Computed values

orthorhombic BaF2 (Pnma) / r²SCANh / calculated energy gap: 8.77 eV; vs experiment: BaF2 (Fm-3m): band gap 10.6 eV (probably a direct gap, at 298 K, by two-photon absorption)
full-Heusler AlFe2Ta (Fm-3m), at 16 GPa / TASK / calculated energy gap: 0.70 eV
BaAl2SiSe6 (P1), +2.4% biaxial strain in the (010) plane, other dimensions held / r²SCANh / calculated energy gap: 3.64 eV
B2NP (I-42d), -2% uniaxial strain along [100] / r2SCAN / calculated energy gap: 2.40 eV
MgO6P2 (P-31m) / HSE06 / calculated energy gap: 8.33 eV
CdZnGa6 (P4/mmm) / HSE06 / calculated energy gap: 0.00 eV
ZrTiSnSe6 (P3m1), +1% uniaxial strain along [0001] / HSE06+D3 / calculated energy gap: 0.70 eV
AuGaLiY (F-43m) / HSE06 / calculated energy gap: 0.44 eV
CoPtSi (F-43m) / HSEsol / calculated energy gap: 0.00 eV
Sb2Sc2SeS3Te2 (Cm) / HSE06+D3(BJ) / calculated energy gap: 1.00 eV
half-Heusler BiErPt, on the lattice of ErPtSb / rVV10+U / calculated energy gap: 0.00 eV
Li2TlSb (Fm-3m) / mTASK / calculated energy gap: 0.77 eV
AgBe2NaSb2 (C2/m) / PBEsol / calculated energy gap: 0.18 eV
VMn3 (Pm-3m) / HSEsol / calculated energy gap: 0.00 eV
HfPtSe3Te (P3m1), +1.5% biaxial strain in the (0001) plane / LDA+SOC / calculated energy gap: 0.00 eV
O6SrV2 (C2/m), +2.4% biaxial strain in the (010) plane / mTASK / calculated energy gap: 3.57 eV
HfGe2 (Cmcm), +1.5% biaxial strain in the (001) plane, other dimensions held / PBEsol / calculated energy gap: 0.00 eV; vs experiment: unstrained HfGe2 (Cmcm): band gap 0 eV (a metal, no gap)
NbIrCo (P63/mmc), +1.2% uniaxial strain along [11-20] / HSE06 / calculated energy gap: 0.00 eV
trirutile-type Bi2MgO6, +1% biaxial strain in the (001) plane, other dimensions held / CAM-B3LYP / calculated energy gap: 3.90 eV; vs experiment: unstrained Bi2MgO6 (trirutile, P42/mnm): band gap 1.66 eV (powder, UV-Vis diffuse reflectance)
alpha-Al4C4Si, -0.75% biaxial strain in the (0001) plane / DD-PBE0 / calculated energy gap: 1.94 eV; vs experiment: unstrained Al4C4Si (hexagonal, P63mc): band gap 2.4 eV (single crystal, UV-Vis-NIR transmittance)
Al2C2Sr (P-3m1) / HSE06 / calculated energy gap: 1.10 eV
Cl6Cs2InK (R-3) / PBEsol / calculated energy gap: 3.67 eV
Cl5FNa2Sn (Cm) / r²SCAN+D3(BJ)-ATM / calculated energy gap: 3.16 eV
half-Heusler GeIrNb (F-43m) / LDA / calculated energy gap: 0.55 eV
Ca3S4Sb2Te2 (R-3m) / HSE06+D3(BJ) / calculated energy gap: 1.40 eV
Cs2NaNbSe4 (I-42m) / HSE06 / calculated energy gap: 2.62 eV
CHf2N3Nb2 (P-3m1) / r2SCAN / calculated energy gap: 0.00 eV
BaBi2S4 (R-3m) / HSE06 / calculated energy gap: 1.67 eV
HfS5SeTi2 (P3m1) / optPBE-vdW / calculated energy gap: 0.00 eV
WZ InP, +1.5% shear strain between [11-20] and [0001] / HSE06 / calculated energy gap: 1.42 eV; vs experiment: InP (P63mc): band gap 1.42 eV (nanostructure, 300 K, photoluminescence)
AgAuCu2Sn2 (I4mm), +3.6% shear strain between [110] and [001] / vdW-DF-cx / calculated energy gap: 0.00 eV
LaRu (Pm-3m), on the lattice of YRu / r²SCAN+SOC / calculated energy gap: 0.00 eV